1. TiFeO3 (R3c), +1% biaxial strain in the (0001) plane: DFT (PBE) strain normal to the (0001) plane -0.927 %
2. hexagonal Al2SeS (#187): PET-OMAD-S+D3(BJ) (machine-learned potential) (remark: without LO-TO splitting) highest zone-center phonon frequency 468 cm⁻¹
3. rhombohedral NiCo2Fe2 (#160): MEAM (force field) shear modulus (Hill average) 68.72 GPa, Young's modulus (Hill average) 184.2 GPa, elastic constant C11 305.6 GPa, elastic constant C12 143.5 GPa, elastic constant C13 127.5 GPa, elastic constant C33 322.2 GPa
4. AlB3N3As (P3m1), at 4 GPa: r2SCAN+rVV10 calculated band gap 0.00 eV
5. Mn6ZnGeC2 (P4/mmm): MACE-MPA-0 (machine-learned potential) formation energy -0.11 eV per atom
6. Ga3AlP2As2 (Pm), -0.8% biaxial strain in the (001) plane: GFN1-xTB (tight binding) energy relative to the unstrained cell 0.988 meV/atom, mean in-plane stress, positive in tension -0.938 GPa
7. trigonal Co2Ir (#156), external pressure of 6 GPa: SevenNet-0 (machine-learned potential) volume 12.1 Å³ per atom
8. Cu2Sc3GaO8 (R-3m): HSE06 hybrid DFT net magnetic moment 0.14 μB per atom
9. orthorhombic NiPtV (#44): DFT (PBEsol) longest distance from V to its first shell of neighbours 2.713 Å
10. cubic AgBa2Sb (#225): DFT (PBE) (remark: without LO-TO splitting) highest zone-center phonon frequency 87 cm⁻¹
11. orthorhombic Sn4Pd (#68): DFT (PBE) lattice constant a 6.540 Å, lattice constant b 11.67 Å, lattice constant c 6.530 Å, density 7.749 g/cm³, mean distance to the nearest neighbour 2.826 Å, shortest distance from Pd to its first shell of neighbours 2.826 Å [experiment: a = 6.441 Å (298 K, Bond X-ray diffractometry, on the paper's own axes)]
12. In2Ga4AlAs7 (Imm2): PET-OMat-S+D3(BJ) (machine-learned potential) volume 24.4 Å³ per atom
13. hexagonal ReTaSe4 (#187), external pressure of 1.5 GPa: rSCAN density of states within about 0.2 eV of the Fermi level 0.728 states/eV per atom
14. rhombohedral SnZn2SiO6 (#146), (0001) in-plane biaxial strain of +3%: DFT (PBE) volume 11.2 Å³ per atom
15. InGaPSb (P3m1), +1.6% biaxial strain in the (0001) plane: r2SCAN meta-GGA density of states within about 0.2 eV of the Fermi level 0.124 states/eV per atom
16. monoclinic AlB3N4 (#6), applied [100]–[010] shear of +1.8%: PBE0@PBE calculated smallest direct gap 5.711 eV
17. B3 ZnO, -0.8% [111] uniaxial strain: PBE+D3(BJ) volume 12.1 Å³ per atom [experiment: unstrained ZnO (P63mc): volume = 11.90 Å³/atom (293 K, diffraction)]
18. wurtzite AlN (#186): PET-OMAD-S (machine-learned potential) volume 10.5 Å³ per atom [experiment: volume = 10.43 Å³/atom (diffraction)]
19. monoclinic GeSi3O8 (#12), (001) in-plane biaxial strain of -2.4%: SevenNet-0 (machine-learned potential) volume 8.2 Å³ per atom
20. tetragonal Ru2NbMo (#139), applied [001]–[110] shear of +5.4%: DFT (PBE) mean distance to the nearest neighbour 2.706 Å, shortest distance from Mo to its first shell of neighbours 2.705 Å, longest distance from Mo to its first shell of neighbours 2.861 Å
21. orthorhombic InAuMg2 (#25): DFT (PBE) longest distance from In to its first shell of neighbours 3.461 Å
22. tetragonal MnS (#119), (001) in-plane biaxial strain of -2.25%: DFT (PBE) calculated band gap 1.02 eV
23. monoclinic AsSbSeTe2 (#8): HSE06 hybrid DFT (remark: doubtful: the step to a band edge, which was taken from another method's bands, may not hold here) calculated smallest direct gap 0.510 eV
24. Mg2PbSn2S5 (I4/mmm), -1% biaxial strain in the (001) plane: DFT (PBE) energy relative to the unstrained cell 1.871 meV/atom, mean in-plane stress, positive in tension -1.229 GPa